First-principles data

PBEsol run on Pb4SSeTe2 (Pmm2, no. 25), (001) biaxial strain, ε = +1.6% (remark: doubtful: the gap is so narrow that the bands may be inverted) finished: electron effective mass m* = 0.17 mₑ
PBE run on SnGeSi2O8 (Cmmm, no. 65), (001) biaxial strain, ε = +1.6% finished: electron effective mass m* = 0.28 mₑ
GLLB-SC run on CuPt-ordered Ga2PAs (R3m, no. 160), (0001) biaxial strain, ε = +2.25% finished: electron effective mass m* = 0.07 mₑ
r2SCAN+rVV10 run on rhombohedral MoS2, +1.6% strain applied along the [11-20] axis finished: electron effective mass m* = 0.64 mₑ [experimental value: MoS2 (P63/mmc): electron mass 0.85 m_e (approximate, electron-doped surface layer, density of order 1e13 cm-2, ARPES)]
PBE run on NiNaKF4 (Fmm2, no. 42), (001) biaxial strain, ε = -1% finished: electron effective mass m* = 8.11 mₑ
GFN1-xTB (tight binding) run on SnSi5C6 (P3m1, no. 156) finished: electron effective mass m* = 0.74 mₑ
PBE run on Pb4SSe3 (I4/mmm, no. 139) (remark: doubtful: the gap is so narrow that the bands may be inverted) finished: electron effective mass m* = 0.13 mₑ
PBE+D3(BJ) run on ideal beta-cristobalite SiO2 finished: electron effective mass m* = 0.59 mₑ [experimental value: SiO2 (amorphous): electron mass 0.5 m_e (film, tunnelling effective mass, thermally grown thin oxide, Fowler-Nordheim tunnelling)]
LDA run on Sb2Te3 (Pnma, no. 62), (100) biaxial strain, ε = +1% (remark: doubtful) finished: electron effective mass m* = 0.09 mₑ
RPBE run on SrTiO3 (Imma) finished: electron effective mass m* = 0.59 mₑ [experimental value: SrTiO3 (Pm-3m): electron mass 1.5 mₑ (a cyclotron mass, at a low temperature, by quantum oscillations, on electron-doped single crystals)]
PBE run on NbBi2LiO6 (Pm, no. 6) (remark: doubtful) finished: electron effective mass m* = 1.03 mₑ
PBE run on rhombohedral GaLaO3, uniaxial [0001] strain of +1.5%, laterally clamped finished: electron effective mass m* = 0.46 mₑ